With DFT-r2SCAN, we obtain for HfWNb2N4 (P2/m) a calculated Eg of 0.0 eV.
With PBEsol+D3, we obtain for InAl2P3 (P3m1, no. 156) a calculated Eg of 1.1 eV.
With DFT-PBEsol, we obtain for rutile CoF2 a calculated Eg of 0.2 eV.
With PBE0@PBE, we obtain for double perovskite Cs2AgSbCl6 (Fm-3m) (-3% uniaxial strain along [001]) a calculated Eg of 2.9 eV.
With AM05, we obtain for ordered W0.5Mo0.5O3 (P4/mmm, no. 123) a calculated Eg of 0.0 eV.
Calculations on NiFe (P4/nmm) (+2% biaxial strain in the (110) plane, other dimensions held) with DFT-r2SCAN yield a calculated Eg of 0.0 eV.
With GFN1-xTB (tight binding), we obtain for WMo3S3Se5 (P3m1, no. 156) ((0001)-plane biaxial strain: +1.5%) a calculated Eg of 0.7 eV.
With HSE06@PBE, we obtain for In2GaAlN4 (Pm, no. 6) (+2% [001] uniaxial strain) a calculated Eg of 1.7 eV.
Calculations on CuBiOTe (P4/nmm) (-1% biaxial strain in the (100) plane) with optB88-vdW yield a calculated Eg of 0.0 eV. Experimentally, unstrained CuBiOTe (P4/nmm) has a band gap of 0.4 eV (optical measurement).
With GW (G0W0 from LDA), we obtain for HfSiO4 (F-43m, no. 216) ((001)-plane biaxial strain: +2%) a calculated Eg of 7.2 eV. When unstrained HfSiO4 (amorphous) is measured, the band gap is 6.0 eV.
With HSEsol, we obtain for rutile SnO2 (P42/mnm, no. 136) a calculated Eg of 2.3 eV. Experimentally, it has a band gap of 3.5 eV (rutile).
With DFT-PBEsol, we obtain for Pt3Cd3Sn2 (Pm, no. 6) (+2% [001] uniaxial strain) a calculated Eg of 0.0 eV.
With HSE06@PBE, we obtain for GeHfO4 (Cmmm, no. 65) a calculated Eg of 3.2 eV.
Calculations on CdSiN2 (Cm, no. 8) with DFT (LDA) yield a calculated Eg of 0.0 eV.
With DFT-r2SCAN, we obtain for Ba2TiSnO6 (Fm-3m, no. 225) a calculated Eg of 3.4 eV.
With DFT-PBE, we obtain for Sc4Y2O9 (R3, no. 146) a calculated Eg of 3.7 eV.
Calculations on orthorhombic perovskite BaTiO3 with DFT-HSE06 yield a calculated Eg of 3.5 eV. Measurements on BaTiO3 (tetragonal, P4mm) find a band gap of 3.3 eV.
With DFT-PBE, we obtain for InAlB2Sb4 (Cm, no. 8) ((001)-plane biaxial strain: -3%) a calculated Eg of 0.0 eV.
With GW (G0W0 from PBE), we obtain for AlPO4 (I-4, no. 82) ((001)-plane biaxial strain: -2%) a calculated Eg of 9.2 eV. As measured, unstrained AlPO4 (phase not stated) has an optical gap of 8.1 eV.
With HSEsol, we obtain for Sr2TiSnO6 (Amm2, no. 38) (with the lattice vectors of Ba2TiSnO6) a calculated Eg of 3.8 eV.
With DFT-PBEsol, we obtain for ordered Si0.5Sn0.5 (F-43m, no. 216) a calculated Eg of 0.4 eV.
Calculations on Sn4S3Se5 (Cm) (+2% biaxial strain in the (100) plane, other dimensions held) with HSEsol yield a calculated Eg of 1.2 eV.
With GW (G0W0 from PBE), we obtain for MgGaAlSe4 (I-4, no. 82) (at 4 gigapascals) a calculated Eg of 3.7 eV.
With PBE0@PBE, we obtain for ordered Sn0.5Ge0.5F4 (C2/m, no. 12) a calculated Eg of 6.5 eV.